Computed values

Calculations on Ga<sub>2</sub>NiHf<sub>6</sub> in P-62m (-1% uniaxial strain along [0001]) with r²SCAN yield a lattice parameter a of 7.716 angstrom, a c-axis lattice parameter of 3.311 angstrom, a ρ of 12.34 g cm⁻³, an average distance from each atom to its closest neighbor of 2.736 angstrom, a shortest Hf nearest-neighbour distance of 2.559 angstrom and a longest Hf–X distance (X = first-shell neighbor) of 3.311 angstrom.
With r²SCAN, we obtain for LaRuGeSi in P21/m a θ<sub>D</sub> from the mean sound velocity of 355.1 K.
With HSE06, we obtain for GaInMgSiO<sub>6</sub> in R3 a calculated minimum direct band gap of 4.877 eV and a directionally averaged hole effective mass (harmonic mean) of 1.667 m0.
With r²SCAN, we obtain for CaAuF5 in P-1 (remark: without LO-TO splitting) an ω<sub>max</sub>(Γ) of 604 cm-1.
Calculations on Li<sub>3</sub>Mg in Pm-3m (on the lattice of MgGa3) with PET-OMat-S (machine-learned potential) yield a frequency of the lowest Γ-point optical mode (negative values denote imaginary frequencies) of 215.3 cm-1.
With PBEsol, we obtain for TiMoAuAl5 in Pmm2 a frequency of the lowest Γ-point optical mode (negative values denote imaginary frequencies) of 89.18 cm-1.
With SCAN, we obtain for Bi<sub>2</sub>PS in R-3m (remark: doubtful) an electronic DOS in a window of about ±0.2 eV centered on the Fermi energy of 0.452 states/eV per atom.
With r²SCAN, we obtain for W<sub>2</sub>PbBa<sub>3</sub>O<sub>6</sub>F<sub>8</sub> in P1 (remark: doubtful) a directionally averaged hole effective mass (harmonic mean) of 4.164 m0.
With r²SCAN, we obtain for AlAgGeO<sub>4</sub> in I-4 (+2.4% biaxial strain in the (001) plane, other dimensions held) a total energy per atom referenced to zero strain of 7.363 meV atom⁻¹ and a mean in-plane stress σ<sub>∥</sub> (positive = tensile) of 3.511 GPa.
Calculations on Mo<sub>4</sub>VNb in P2<sub>1</sub>/m (+1.2% biaxial strain in the (001) plane) with PBEsol yield an electronic DOS in a window of about ±0.4 eV centered on the Fermi energy of 0.578 states/eV per atom, a total energy per atom referenced to zero strain of 5.349 meV atom⁻¹ and a mean in-plane stress σ<sub>∥</sub> (positive = tensile) of 4.580 GPa.
Calculations on Al<sub>8</sub>Fe<sub>4</sub>Hf in I4/mmm with PBEsol yield a cell volume per atom of 13.7 Å³ per atom.
With MACE-MPA-0 (machine-learned potential), we obtain for NbScY<sub>2</sub>O<sub>7</sub> in Cmcm a cell volume per atom of 13.0 Å³ per atom.
With PBEsol, we obtain for Rh7Ag in Fm-3m an electronic DOS in a window of about ±0.2 eV centered on the Fermi energy of 1.568 states/eV per atom, a Hill shear modulus of 130.7 GPa, an aggregate Young's modulus Y (VRH) of 336.8 GPa, a C11 of 385.1 GPa, a C12 of 206.4 GPa and a C44 of 168.5 GPa.
Calculations on InBa<sub>2</sub>SbP in P2<sub>1</sub>/m with r²SCAN yield a ΔH<sub>f</sub> of -1.01 eV per atom.
In experiments on GaAs (cubic, F-43m), the band gap is 1.42 eV (direct). Calculations on WZ GaAs with TPSSh yield a calculated minimum direct band gap of 1.181 eV and a median energy of optical transitions of 4.413 eV.
Calculations on HfTa2Si2C5 in R3m with r²SCAN yield a ΔH<sub>f</sub> of -0.10 eV per atom.
As measured, C18H16O4S2 (P21/c) has a volume of 10.39 Å³/atom (293 K, diffraction). Calculations on C<sub>18</sub>H<sub>16</sub>O<sub>4</sub>S<sub>2</sub> in P2<sub>1</sub>/c with LDA yield a cell volume per atom of 9.1 Å³ per atom.
In experiments on AgCl (face centered cubic, Fm-3m), the density is 5.56 g/cm³. With PBEsol, we obtain for AgCl in R3m a lattice parameter a of 4.177 angstrom, a c-axis lattice parameter of 40.42 angstrom, a ρ of 4.676 g cm⁻³ and an average distance from each atom to its closest neighbor of 2.544 angstrom.
With GLLB-SC, we obtain for C<sub>8</sub>H<sub>6</sub>BrN in P-1 (remark: doubtful) a directionally averaged hole effective mass (harmonic mean) of 4.377 m0.
With SevenNet-0 (machine-learned potential), we obtain for Cu<sub>4</sub>HgS<sub>5</sub> in I-4 a frequency of the lowest Γ-point optical mode (negative values denote imaginary frequencies) of 40.55 cm-1.
With HSE12s, we obtain for NiFe<sub>2</sub>Mn in P4/mmm (+1.6% biaxial strain in the (001) plane) an electronic DOS in a window of about ±0.2 eV centered on the Fermi energy of 0.335 states/eV per atom, a near-E<sub>F</sub> spin polarization of -48.37 % and a highest spin magnetic moment among all atomic sites of 3.640 Bohr magnetons.
Calculations on Pt<sub>2</sub>TiSe<sub>3</sub>Te<sub>3</sub> in P3m1 with HSE06+D3(BJ) yield an electronic DOS in a window of about ±0.2 eV centered on the Fermi energy of 0.186 states/eV per atom.
Calculations on V<sub>2</sub>ErRb<sub>3</sub>O<sub>8</sub> in P-3m1 (-1.2% biaxial strain in the (11-20) plane) with PBEsol (remark: not the ground state) yield a cell volume per atom of 16.8 Å³ per atom.
Calculations on RuTaN in P4/nmm with r²SCAN yield a ΔH<sub>f</sub> of -0.69 eV per atom.